{"compound": "B2 CoAl", "space_group": "Pm-3m", "system": "-1% uniaxial strain along [001]", "method": "r2SCAN", "density of states within about 0.2 eV of the Fermi level [states/eV per atom]": 0.346, "Drude plasma energy (mean over directions) [eV]": 3.823, "Drude plasma energy (in the basal plane) [eV]": 3.841, "Drude plasma energy (along c) [eV]": 3.788, "resistivity times mean free path, ρλ (mean over directions) [10⁻¹⁶ Ω m²]": 19.48, "resistivity times mean free path, ρλ (in the basal plane) [10⁻¹⁶ Ω m²]": 18.93}
{"compound": "cubic boron nitride", "system": "6 GPa", "method": "HSE06@PBE", "computed smallest direct gap [eV]": 10.70, "expt.": "BN (hexagonal (h-BN), P63/mmc): smallest direct gap = 6.45 eV (film, doped, 300 K, photocurrent excitation spectroscopy)"}
{"compound": "wurtzite ZnTe", "space_group": "P63mc", "system": "-3.6% biaxial strain in the (0001) plane, other dimensions held", "method": "Stillinger-Weber (force field)", "energy relative to the unstrained cell [meV/atom]": 31.77, "mean in-plane stress, positive in tension [GPa]": -5.994}
{"compound": "ordered Sc0.5Al0.5N", "space_group": "P-4m2", "method": "r2SCAN", "energy of formation [eV per atom]": -1.61}
{"compound": "body-centered cubic rubidium", "method": "PBEsol", "volume [Å³ per atom]": 86.4, "expt.": "volume = 87.10 Å³/atom (5 K, diffraction)"}
{"compound": "TiRuIrAl intermetallic", "space_group": "F-43m", "method": "PET-OMAD-S (machine-learned potential)", "bulk modulus [GPa]": 221}
{"compound": "rock salt barium sulfide", "space_group": "Fm-3m", "system": "(111) plane strained biaxially by +1.5%", "method": "PBEsol", "hole mass (harmonic mean over directions) [m_e]": 0.568, "shear modulus (Hill average) [GPa]": 25.33, "Young's modulus (Hill average) [GPa]": 63.62, "energy relative to the unstrained cell [meV/atom]": 3.005, "mean in-plane stress, positive in tension [GPa]": 1.040}
{"compound": "AlBP2", "space_group": "P3m1", "system": "(11-20) plane strained biaxially by -0.5%", "method": "LDA", "remark": "doubtful: the gap is so narrow that the bands may be inverted", "mean electron mass [electron masses]": 0.28}
{"compound": "delta-tungsten carbide", "system": "(10-10) biaxial strain, ε∥ = +2.25%, ε⊥ = 0", "method": "r2SCAN", "lowest optical phonon at the zone centre (negative if imaginary) [cm⁻¹]": 491.7}
{"compound": "211 MAX phase Nb2AlC", "system": "(10-10) plane strained biaxially by -4.5%", "method": "PBE", "density of states within about 0.2 eV of the Fermi level [states/eV per atom]": 0.373}
{"compound": "rock salt lanthanum arsenide", "space_group": "Fm-3m", "method": "PET-OMAD-S (machine-learned potential)", "bulk modulus [GPa]": 79, "expt.": "bulk modulus = 92 GPa"}
{"compound": "PtCuAl", "space_group": "P3m1", "method": "PBEsol", "elastic Debye temperature [K]": 318.3}